VAu [P4/nmm], at the lattice parameters of TiAu by DFT-r2SCAN (remark: doubtful) → mean magnitude of the group velocity on the Fermi surface 3.420 10⁵ m/s
NbMoAgAl5 [Pmm2] by DFT-r2SCAN → theoretical band gap 0.00 eV
Td-WSe2 [Pmn21] by HSE06+D3(BJ) (remark: doubtful: it includes the strain energy of another functional's geometry) → total energy per atom referenced to the 2H (trigonal prismatic) polymorph 128.8 meV/atom
Tl3Ga3SeS2Te3 [P1], at a pressure of 3 GPa by PET-OMAD-S+D3(BJ) (machine-learned potential) → minimum optical phonon frequency ω_min at the Γ point (imaginary modes negative) 31.89 cm^-1
La2NbAsO8 [I-4m2], +2% biaxial strain in the (100) plane, other dimensions held by LAK → theoretical band gap 4.82 eV
HfLi3CuZn [R3m] by N12 → average DOS within approximately ±0.2 eV of the Fermi level 0.263 states/eV per atom
RuAl (ruthenium aluminide) [P4/mmm] by DFT-PBEsol → atomic volume 13.2 Å³ per atom [experimental value: RuAl (Pm-3m): volume = 13.39 Å³/atom (diffraction)]
PtRhCuAl3 [Pmm2], at the lattice parameters of PtAgCuAl3 by DFT-r2SCAN → average DOS within approximately ±0.2 eV of the Fermi level 0.449 states/eV per atom, Drude plasma energy ħω_p averaged over directions 4.872 eV, mean ρ_0 × λ over crystal directions 12.84 10⁻¹⁶ Ω m²
CrB-type YSi [Cmcm], +1.5% biaxial strain in the (100) plane by DFT-r2SCAN → average DOS within approximately ±0.2 eV of the Fermi level 0.503 states/eV per atom, mean magnitude of the group velocity on the Fermi surface 4.613 10⁵ m/s, total energy per atom referenced to zero strain 5.710 meV/atom, average of the two in-plane principal stresses (tension taken as positive) 2.683 GPa
LaRh2GeP [I4mm] by PET-OMAD-S (machine-learned potential) → B_0 129 GPa
SnSi6C [Cm] by DFT-PBEsol → shear modulus (VRH average) 52.46 GPa, polycrystalline Young's modulus (Hill) 133.4 GPa, Hill-averaged Poisson ratio 0.271, aggregate compressional wave velocity V_P 7.015 km/s, isotropic aggregate V_S 3.930 km/s, elastic Debye temperature θ_D 494.3 K
Ni3Co4Ge2 [P-3m1] by DFT-PBEsol → B_0 215 GPa
Ni2GeSi [Pmn2_1] by DFT (LDA) (remark: doubtful: it includes the strain energy of another functional's geometry) → enthalpy of formation -0.47 eV atom⁻¹
VNb [Cmmm] by PET-OMAD-S (machine-learned potential) → shear modulus (VRH average) 26.43 GPa, polycrystalline Young's modulus (Hill) 75.01 GPa, Hill-averaged Poisson ratio 0.419, aggregate compressional wave velocity V_P 4.938 km/s, isotropic aggregate V_S 1.841 km/s, elastic Debye temperature θ_D 250.5 K [experimental value: VNb (alloy, Im-3m): shear modulus = 39.7 GPa (Hill average of constants from in-situ neutron diffraction), Young's modulus = 109.7 GPa (Hill average of constants from in-situ neutron diffraction), Poisson's ratio = 0.381 (Hill average of constants from in-situ neutron diffraction), Debye temperature = 298 K (calorimetric, low-temperature specific heat)]
Ba2Sr2AsBiO [Imm2] by SevenNet-l3i5 (machine-learned potential) → ω_max(Γ) of the simulation cell 263.1 cm^-1, energy relative to the composition-weighted average of Sr4AsBiO and Ba4AsBiO in their I4mm forms 8.527 meV/atom
Sn5PbC4Ge2 [P1] by PET-MAD-S 1.6 (machine-learned potential) → shear modulus (VRH average) 49.86 GPa, polycrystalline Young's modulus (Hill) 125.8 GPa, ω_max(Γ) of the simulation cell 575.1 cm^-1, energy relative to the composition-weighted average of Pb3C2Ge and Sn3C2Ge in their Imm2 forms 5.565 meV/atom, Hill-averaged Poisson ratio 0.261, aggregate compressional wave velocity V_P 4.736 km/s
SrCa3Ag [Pm-3m] by DFT-PBEsol → electrical resistivity at 300 K 19.5 micro-ohm cm
CrMnCoSi [F-43m] by DFT-HSE06 (remark: doubtful) → average DOS within approximately ±0.2 eV of the Fermi level 0.141 states/eV per atom, spin polarisation in the vicinity of the Fermi level 100 %, largest on-site spin moment 3.633 μB
ZrTi5C6 [P4/mmm] by DFT-HSE06 → theoretical band gap 0.00 eV
Hf3Si5 [P-62m] by MACE-MPA-0 (machine-learned potential) → atomic volume 16.6 Å³ per atom
BaLa2InN [P4/mmm] by DFT-PBEsol → atomic volume 28.0 Å³ per atom
PdSn2 [Fm-3m], +3% uniaxial strain along [001] by revTPSS → average DOS within approximately ±0.2 eV of the Fermi level 0.395 states/eV per atom, mean magnitude of the group velocity on the Fermi surface 9.432 10⁵ m/s, applied uniaxial stress (σ > 0 for tension) 1.728 GPa
BiInSe3 [P2_1/m] by DFT (LDA) → enthalpy of formation -0.39 eV atom⁻¹
TiSnTe4 [I-4] by DFT-r2SCAN (remark: doubtful: the gap is so narrow that the bands may be inverted) → conduction-band effective mass 0.51 m0
ScI3 [R-3] by rVV10 → atomic volume 37.9 Å³ per atom
SrCa2LaIr [P4/mmm] by vdW-DF → theoretical band gap 0.00 eV
Co4As2P2SeS3 [P1] by PBE0-1/3 → atomic volume 14.0 Å³ per atom
CdHgZn2S4 [I-42m] by DFT-HSE06 → theoretical E_g (direct) 2.028 eV
YZnGa [P63mc], at 12 GPa by DFT-PBEsol → average DOS within approximately ±0.2 eV of the Fermi level 0.159 states/eV per atom
In3Ga2Al2Sb7 [I-4m2] by DFT-r2SCAN → hole effective mass (harmonic mean over directions) 0.086 m0
Ge2P3N [P2_1] by PET-OMAD-S (machine-learned potential) → enthalpy of formation 0.11 eV atom⁻¹
TiTa2Mo3 [Cmm2] by r2SCAN+SOC → enthalpy of formation -0.03 eV atom⁻¹